Ag2Te (Cmce); DFT-PBEsol; volume 22.7 Å³ per atom [experimental value: Ag2Te (P21/c): volume = 22.56 Å³/atom (297 K, diffraction)]
LiZnC12 (P6/mmm), +0.8% biaxial strain in the (11-20) plane; MACE-MPA-0 (machine-learned potential) (remark: doubtful: it relaxed to a cell whose proportions differ from the given one's by over 8%); volume 12.2 Å³ per atom
Ta3Nb3CN5 (Cm), +0.8% biaxial strain in the (001) plane; MACE-MPA-0 (machine-learned potential); volume 11.0 Å³ per atom
In3Ga2AlAs6 (C222); DFT-r2SCAN; volume 25.5 Å³ per atom
Ga3Al4P7 (R3m), R3m order with 43% unlike pairs; DFT-PBEsol; volume 20.3 Å³ per atom
NbMoS2Se2 (P3m1); GFN1-xTB (tight binding); volume 17.6 Å³ per atom
Pb2CGe (P3m1); DFT-PBEsol; volume 25.3 Å³ per atom
V2WNb (Fm-3m); PET-OMat-S (machine-learned potential); volume 15.2 Å³ per atom
ordered CaZr0.5Ti0.5O3 (Fm-3m); DFT-PBE; volume 12.9 Å³ per atom
FeCo3 (Cmmm), +1.2% biaxial strain in the (001) plane; DFT-PBEsol; volume 10.8 Å³ per atom
wurtzite AlAs (P63mc); r²SCAN+D4; volume 22.7 Å³ per atom [experimental value: AlAs (F-43m): volume = 22.67 Å³/atom (diffraction)]
Ba3WS6 (Fm-3m), at 1.5 GPa; DFT-r2SCAN; volume 28.3 Å³ per atom